{"compound": "CaLaZn2Ga2", "space_group": "P-3m1, trigonal", "method": "r²SCAN", "volume [Å³/atom]": 22.3}
{"compound": "CsNpI6", "space_group": "R-3m, rhombohedral", "method": "r²SCAN+rVV10", "volume [Å³/atom]": 46.0}
{"compound": "Ti2RhPtAl2", "space_group": "P-6m2, hexagonal", "method": "r²SCAN", "volume [Å³/atom]": 15.0}
{"compound": "NdMgCu4", "space_group": "F-43m, cubic", "method": "r²SCAN", "volume [Å³/atom]": 16.0}
{"compound": "Ba2BiCoO5", "space_group": "Cmc21", "method": "r²SCAN+U", "volume [Å³/atom]": 17.4}
{"compound": "Ga2Te5", "space_group": "Cmc2_1, orthorhombic", "method": "r²SCAN+rVV10", "volume [Å³/atom]": 32.4}
{"compound": "La3AgGa", "space_group": "Cmcm, orthorhombic", "method": "r²SCAN", "volume [Å³/atom]": 29.7}
{"compound": "KAmSe2", "space_group": "R-3m", "method": "r²SCAN+rVV10", "volume [Å³/atom]": 29.9}
{"compound": "MnHfSb2O8", "space_group": "Cmmm, orthorhombic", "method": "r²SCAN+U", "volume [Å³/atom]": 12.1}
{"compound": "V2WMo", "space_group": "F-43m, cubic", "method": "r²SCAN", "volume [Å³/atom]": 14.5}
{"compound": "Mo15Se19", "space_group": "R-3c, rhombohedral", "method": "r²SCAN", "volume [Å³/atom]": 23.4, "measured": "volume = 22.53 Å³/atom (diffraction)"}
{"compound": "Li3PrBi2", "space_group": "P-3m1, trigonal", "method": "r²SCAN", "volume [Å³/atom]": 24.0, "measured": "volume = 23.38 Å³/atom (200 K, diffraction)"}